Calculations on Nb3Br8 (R-3m) with HSE06 hybrid DFT yield a mean atomic volume of 28.9 Å3/atom. As measured, Nb3Br8 (R-3m) has a volume of 25.64 Å³/atom (diffraction).
With rev-vdW-DF2, we obtain for perovskite ScLaO3 a formation energy per atom of -3.74 eV/atom.
Calculations on rock-salt CaO (Fm-3m) with LAK yield a longitudinal acoustic velocity (vL) of 8.21 km/s, a shear wave velocity of 4.95 km/s and a Debye temperature of 677 K. As measured, it has a longitudinal speed of sound of 8.155 km/s (rock salt, 298 K, Hill average of single-crystal constants, ultrasonic pulse), a transverse speed of sound of 4.92 km/s (298 K) and a Debye temperature of 670 K (298 K, from elastic constants).
With r2SCAN meta-GGA, we obtain for rhombohedral Ni3S2 an energy of cohesion of 4.41 eV/atom. When it is measured, the cohesive energy is 4.3 eV per atom.
With HSE06+D3, we obtain for α-Ti (P6_3/mmc) a bulk modulus B of 140 GPa. As measured, it has a bulk modulus of 105.1 GPa (300 K).
With HSE06 hybrid DFT, we obtain for Ca2Ge (Pnma) a calculated Eg (direct) of 0.76 eV.
With r²SCAN0, we obtain for ScSI (Pmmn) a mean atomic volume of 31.0 Å3/atom.
Calculations on EuMnO3 (Pnma) with revPBE yield a formation energy per atom of -2.23 eV/atom.